DFT results

cubic Br$_4$Ge [P$\bar{4}$3m, #215] | rev-vdW-DF2 (remark: doubtful) | CBM effective mass 0.48 m0
MoTaS4, sheet | PBE | mean density of states in a window of roughly ±0.2 eV centred on E$_F$ 0.440 states/eV per atom
hexagonal CF$_5$Y$_3$ [P$\bar{6}$2m, #189] | SevenNet-l3i5 (machine-learned potential) | lowest optical phonon frequency at Γ (imaginary shown as negative) -57.59 cm^-1
14H-CSi, +1% biaxial strain in the (0001) plane | PBE0@PBE | calculated bandgap energy 3.34 eV [experimental value: unstrained CSi (6H, P63mc): band gap = 2.86 eV (300 K)]
tetragonal GaInN$_2$ [P$\bar{4}$m2, #115], -3% biaxial strain in the (001) plane, other dimensions held | r2SCAN | calculated lowest direct bandgap 0.858 eV [experimental value: In0.5Ga0.5N (alloy, wurtzite, P63mc): band gap = 1.75 eV (film, 295 K, optical absorption)]
rhombohedral AlCNbSi [R3m, #160] | SevenNet-l3i5 (machine-learned potential) (remark: doubtful: it relaxed to a cell whose proportions differ from the given one's by over 8%) | lowest optical phonon frequency at Γ (imaginary shown as negative) 146.6 cm^-1
lonsdaleite (C) [P63/mmc] | SCAN | atomic volume 5.6 Å3/atom [experimental value: volume = 5.66 Å³/atom (diffraction)]
rhombohedral CoNiO$_6$Ti$_2$ [R3, #146], +1.2% uniaxial strain along [0001] | rigid-ion Morse (force field) (remark: not the ground state) | strain energy 1.127 meV atom⁻¹ | applied uniaxial stress (σ > 0 for tension) 2.860 GPa
monoclinic CdMg$_2$Se$_8$Sn$_5$ [Pm, #6] | rev-vdW-DF2 | average distance from the Se site to its 4 nearest neighbors 2.835 angstrom
delta′-NNb | optB86b-vdW | lowest optical phonon frequency at Γ (imaginary shown as negative) 177.4 cm^-1
jadeite (AlNaO$_6$Si$_2$), +1.5% biaxial strain in the (001) plane, other dimensions held | r2SCAN | calculated bandgap energy 6.09 eV
monoclinic HfN$_4$NbTi$_2$ [P2/m, #10] | PET-OMat-S (machine-learned potential) | K$_0$ 263 GPa
monoclinic MoNi$_8$V$_3$ [C2/m, #12], +1.2% shear strain between [001] and [010] | PBEsol | mean NN distance 2.483 angstrom | shortest Ni nearest-neighbour distance 2.477 angstrom | longest Ni bond length in the first coordination shell 2.576 angstrom
orthorhombic AgCuNiSn [Pmm2, #25], -1.5% uniaxial strain along [001] | PBE | mean density of states in a window of roughly ±0.2 eV centred on E$_F$ 0.440 states/eV per atom | strain energy 0.917 meV atom⁻¹ | applied uniaxial stress (σ > 0 for tension) -1.170 GPa
cubic Ag$_2$AuCd [Fm$\bar{3}$m, #225] | r2SCAN | atomic volume 18.1 Å3/atom
alpha-quartz GeO$_2$ [P3$_2$21, #154], -1.5% uniaxial strain along [1-100] | WC | CBM effective mass 0.40 m0
orthorhombic AuCoSn$_8$ [C222, #21] | SevenNet-0 (machine-learned potential) | Hill shear modulus 9.35 GPa | Hill Young's modulus E$_H$ 26.46 GPa | ν$_H$ 0.414 | polycrystalline longitudinal sound velocity 2.805 km s⁻¹ | transverse elastic wave velocity in the polycrystal 1.072 km s⁻¹ | elastic Debye temperature θ$_D$ 124.5 K
tetragonal AlCuN$_2$Rb [P$\bar{4}$m2, #115], +1% biaxial strain in the (001) plane | MACE-MPA-0 (machine-learned potential) | strain energy 1.116 meV atom⁻¹ | average in-plane stress (tensile positive) 1.036 GPa
rhombohedral CaHfO$_6$Sc$_2$ [R32, #155] | PBE | CBM effective mass 0.54 m0
monoclinic Cd$_3$SSe$_2$ [Cc, #9] | PBE | mass per unit volume 5.112 g/cm³ | mean NN distance 2.612 angstrom | unit-cell edge length a 7.486 angstrom | b 12.97 angstrom | length of lattice vector c 7.482 angstrom | β angle of the conventional unit cell 109.4 degrees
bct Si [I4/mmm, #139] | Tersoff (force field) | Hill shear modulus 39.08 GPa | Hill Young's modulus E$_H$ 102.3 GPa | c$_{11}$ 141.0 GPa | c$_{12}$ 54.95 GPa | c$_{13}$ 56.51 GPa | c$_{33}$ 192.3 GPa [experimental value: Si (Fd-3m): shear modulus = 66.6 GPa (isotropic aggregate from single-crystal data); Si (diamond, Fd-3m): Young's modulus = 169 GPa (298 K, in the (111) plane)]
orthorhombic C$_3$N$_4$Nb$_5$V$_2$ [Imm2, #44], +2.4% biaxial strain in the (001) plane, other dimensions held | PBEsol | mean NN distance 2.156 angstrom | shortest C nearest-neighbour distance 2.148 angstrom | longest C bond length in the first coordination shell 2.223 angstrom
trigonal CrMoN$_2$ [P$\bar{3}$m1, #164], +3% biaxial strain in the (0001) plane, other dimensions held | PBE (remark: doubtful) | mean NN distance 2.113 angstrom | shortest N nearest-neighbour distance 2.084 angstrom | longest N bond length in the first coordination shell 2.200 angstrom
Ti3Ta3Ru4Cu2 [P-3m1], -2.4% biaxial strain in the (0001) plane | PET-OMAD-S (machine-learned potential) | atomic volume 14.4 Å3/atom
tetragonal AgNi$_4$Zn$_5$ [P4/mmm, #123], +0.75% uniaxial strain along [110] | PBE | atomic volume 12.9 Å3/atom
orthorhombic Cl$_2$CsCu [Cmcm, #63] | PET-MAD-S 1.6 (machine-learned potential) | ΔE$_f$ -1.43 eV per atom
monoclinic CCrNZr [Cm, #8] | PBEsol | ΔE$_f$ -0.79 eV per atom
trigonal GeSi$_5$ [P3m1, #156] | PET-MAD-S 1.6 (machine-learned potential) | c$_{44}$ 47.97 GPa | ν$_H$ 0.238 | Vickers hardness (empirical model) 8.079 GPa | polycrystalline longitudinal sound velocity 7.370 km s⁻¹ | transverse elastic wave velocity in the polycrystal 4.319 km s⁻¹ | elastic Debye temperature θ$_D$ 520.4 K
wurtzite AlAs [P6$_3$mc, #186], -1% biaxial strain in the (10-10) plane | PBE0 | calculated bandgap energy 2.96 eV [experimental value: unstrained AlAs (F-43m): band gap = 2.15 eV (300 K)]
orthorhombic NiSi$_2$Ti [Pmn2$_1$, #31], +0.8% biaxial strain in the (001) plane | CHGNet 0.3.0 (machine-learned potential) | atomic volume 13.3 Å3/atom
L10 FeNi | r2SCAN | mean density of states in a window of roughly ±0.2 eV centred on E$_F$ 0.592 states/eV per atom | average v$_F$ 5.368 10⁵ m/s | spin polarization around the Fermi energy -55.93 % | maximum local spin moment 2.930 μ_B [experimental value: Fe0.5Ni0.5 (alloy, Fm-3m): ordered moment = 2.6 μB (for Fe, neutron diffraction and magnetometry)]
rhombohedral AuMn$_2$NiSb$_2$ [R3m, #160], +0.5% biaxial strain in the (0001) plane | PBE | atomic volume 19.9 Å3/atom